| crystal | space group | system | observed | functional | remark | result |
|---|---|---|---|---|---|---|
| C20H28Cl2O4 | P21/c | - | - | rVV10 | doubtful | cell parameter a 6.770 angstrom |
| tantalum digermanide | Pnma | - | TaGe2 (CrSi2 type, P6222): density = 11.28 g/cm³ (pycnometric) | DFT (r2SCAN) | - | cell parameter a 6.483 angstrom; lattice parameter b 3.486 angstrom; lattice parameter c 8.940 angstrom; density 10.72 g/cm^3; avg. NN distance rNN 2.629 angstrom; min. Ta–1NN distance 2.658 angstrom |
| ZrTiNbSb | I4/mmm | - | - | DFT (r2SCAN) | - | cell parameter a 5.067 angstrom; lattice parameter c 12.25 angstrom; density 7.467 g/cm^3; avg. NN distance rNN 2.953 angstrom |
| C10H15N3O8 | P1 | 2 GPa | - | HSE06+D3 | - | cell parameter a 5.023 angstrom; lattice parameter b 7.656 angstrom; lattice parameter c 8.004 angstrom; density 1.799 g/cm^3; avg. NN distance rNN 1.102 angstrom; min. N–1NN distance 1.024 angstrom |
| HgN6 | P21/c | - | - | rev-vdW-DF2 | - | cell parameter a 3.850 angstrom; lattice parameter b 16.47 angstrom; lattice parameter c 7.903 angstrom; density 4.037 g/cm^3; avg. NN distance rNN 1.307 angstrom; β (conventional cell) 110.8 degrees |
| MgTiCdGa | Pmmm | -0.5% (010) biaxial strain | - | DFT (r2SCAN) | - | cell parameter a 3.960 angstrom; lattice parameter b 4.106 angstrom; lattice parameter c 4.331 angstrom; density 5.996 g/cm^3; avg. NN distance rNN 2.852 angstrom; min. Ti–1NN distance 2.852 angstrom |
| HfTi2N | Cmc21 | - | - | DFT (r2SCAN) | - | cell parameter a 3.125 angstrom; lattice parameter b 15.38 angstrom; lattice parameter c 4.946 angstrom; density 8.052 g/cm^3; avg. NN distance rNN 2.125 angstrom |
| MgTiAg4 | Cmmm | uniaxially strained by +0.75% along [100] | - | DFT (r2SCAN) | - | cell parameter a 4.842 angstrom; lattice parameter b 8.813 angstrom; lattice parameter c 4.832 angstrom; density 8.112 g/cm^3; avg. NN distance rNN 2.816 angstrom; min. Ag–1NN distance 2.811 angstrom |
| niobium pentafluoride | P4/n | - | NbF5 (monoclinic, C2/m): density = 3.54 g/cm³ (calculated from X-ray cell) | HSE06+D3 | - | cell parameter a 6.427 angstrom; lattice parameter c 4.199 angstrom; density 3.598 g/cm^3; avg. NN distance rNN 1.856 angstrom; min. F–1NN distance 1.851 angstrom; maximum first-shell F–neighbour separation r_max 1.884 angstrom |
| SrPt2SnGe | P4/nmm | - | - | DFT (r2SCAN) | - | cell parameter a 4.528 angstrom; lattice parameter c 10.35 angstrom; density 10.47 g/cm^3; avg. NN distance rNN 2.715 angstrom |
| famatinite Cu3SbS4 | - | - | a = 5.382, c = 10.759 Å (powder X-ray diffraction), density = 4.687 g/cm³ (famatinite, 299 K, X-ray density) | DFT (r2SCAN) | - | cell parameter a 5.370 angstrom; lattice parameter c 10.74 angstrom; density 4.724 g/cm^3; avg. NN distance rNN 2.307 angstrom; min. S–1NN distance 2.287 angstrom; maximum first-shell S–neighbour separation r_max 2.439 angstrom |
| wolframite-type zinc tungstate | - | uniaxially strained by +1% along [001] | ZnWO4 (P2/c): a = 4.699, b = 5.729, c = 4.937 Å (single crystal, 293 K, single-crystal X-ray diffraction, on the paper's own axes); unstrained ZnWO4 (P2/c): density = 7.87 g/cm³ | hybrid DFT (HSE06) | - | cell parameter a 4.689 angstrom; lattice parameter b 5.722 angstrom; lattice parameter c 4.979 angstrom; density 7.787 g/cm^3; avg. NN distance rNN 1.872 angstrom; min. O–1NN distance 1.787 angstrom |